Crystal, Symmetry, Case, observed, Functional, Intrinsic resistivity at 300 K [μΩ-cm]
LaPtNi, Imma, -, -, r²SCAN, 30
Mo2PtNi, Pmm2, lattice parameters set to Mo2PtAg values, -, GGA-PBEsol, 29
alpha-Pt2Si, -, -, "Pt2Si (I4/mmm): resistivity = 35.2 μΩ cm (film, 295 K, four-point probe)", GGA-PBEsol, 4
Sc2Zr2Au, I4/mmm, -, -, r²SCAN, 89